{"formula": "hexagonal lanthanum oxysulphide", "xc": "DFT (LDA)", "direction-averaged hole mass mh (harmonic mean) [m_0]": 1.516}
{"formula": "zincblende cadmium(II) selenide", "sg": "#216", "xc": "DFT (PBEsol)", "volume [Å3/atom]": 28.2, "lab value": "CdSe (P63mc): volume 28.05 Å³/atom (diffraction)"}
{"formula": "rock-salt CaTe", "sg": "Fm-3m", "case": "+2% biaxial strain in the (001) plane", "xc": "PET-OMat-S (machine-learned potential)", "strain-induced change in total energy [meV per atom]": 6.911, "average of the two in-plane principal stresses (tension taken as positive) [GPa]": 1.587}
{"formula": "Zr2NbCN2", "sg": "#164", "xc": "LAK", "DOS within ~0.2 eV of EF [states/eV per atom]": 0.301}
{"formula": "rocksalt strontium monoxide", "case": "+1.5% (001) biaxial strain", "xc": "PET-OMAD-S (machine-learned potential)", "strain-induced change in total energy [meV per atom]": 4.398, "average of the two in-plane principal stresses (tension taken as positive) [GPa]": 2.679}
{"formula": "half-Heusler YNiSb", "case": "under 1.5 GPa pressure", "xc": "DFT (PBEsol)", "static k value": 20.9}
{"formula": "L1₁-ordered PtCu", "case": "+3% axial strain in the [0001] direction", "xc": "DFT (PBEsol)", "average band velocity magnitude at EF [10⁵ m/s]": 7.824, "direction-averaged Drude plasma frequency [eV]": 7.178, "free-carrier plasma energy in the ab plane [eV]": 7.905, "free-carrier plasma energy in the c direction [eV]": 5.441, "product of resistivity and electron mean free path, averaged over directions [10⁻¹⁶ Ω m²]": 7.961, "basal-plane resistivity scaling figure of merit (ρ0λ) [10⁻¹⁶ Ω m²]": 6.774}
{"formula": "rocksalt tantalum(IV) carbide", "xc": "DFT (PBE)", "DOS within ~0.2 eV of EF [states/eV per atom]": 0.311, "average band velocity magnitude at EF [10⁵ m/s]": 9.659, "direction-averaged Drude plasma frequency [eV]": 8.298, "product of resistivity and electron mean free path, averaged over directions [10⁻¹⁶ Ω m²]": 6.960, "lab value": "plasma energy 7.9 eV (fit to optical phase data)"}
{"formula": "TiNbN2", "sg": "#187", "xc": "DFT (PBEsol)", "lowest optical phonon frequency at Γ (imaginary shown as negative) [cm⁻¹]": 202.3, "ab-plane electron-phonon resistivity at 300 K [uOhm cm]": 27.88, "c-axis resistivity due to electron-phonon scattering at 300 K [uOhm cm]": 56.98, "λ": 0.419, "electron mean free path λ (300 K) [nm]": 4.179}
{"formula": "zinc-blende BP", "sg": "F-43m", "case": "-1.5% biaxial strain in the (001) plane", "xc": "GFN1-xTB (tight binding)", "strain-induced change in total energy [meV per atom]": 5.885, "average of the two in-plane principal stresses (tension taken as positive) [GPa]": -5.369}
{"formula": "calcium carbodiimide", "sg": "#166", "case": "under 8 GPa pressure", "xc": "DFT (PBE)", "direction-averaged hole mass mh (harmonic mean) [m_0]": 0.787}
{"formula": "Ca3Tl2Cd", "sg": "#164", "xc": "DFT (LDA)", "longitudinal sound speed in the polycrystalline material [km/s]": 3.329, "transverse sound velocity vt of the polycrystalline aggregate [km/s]": 1.883, "Debye temperature ΘD from the average sound velocity [K]": 210.3}
{"formula": "NiAs-type nickel monotelluride", "xc": "DFT (PBEsol)", "remark": "without LO-TO splitting", "highest-frequency Γ mode without LO–TO splitting [cm⁻¹]": 214}
{"formula": "Na3LiCl4", "sg": "Pm-3m", "xc": "PET-OMat-S (machine-learned potential)", "remark": "doubtful: the cell and its end members may not have kept one structure", "ΔE_mix vs. Fm-3m NaCl and Fm-3m LiCl [meV per atom]": 25.20}
{"formula": "hafnon (hafnium(IV) silicate)", "xc": "PET-OMAD-S (machine-learned potential)", "volume [Å3/atom]": 10.7, "lab value": "volume 10.73 Å³/atom (diffraction)"}
{"formula": "hcp Zn", "sg": "P63/mmc", "case": "at 4 GPa", "xc": "DFT (PBEsol)", "lowest optical phonon frequency at Γ (imaginary shown as negative) [cm⁻¹]": 76.88}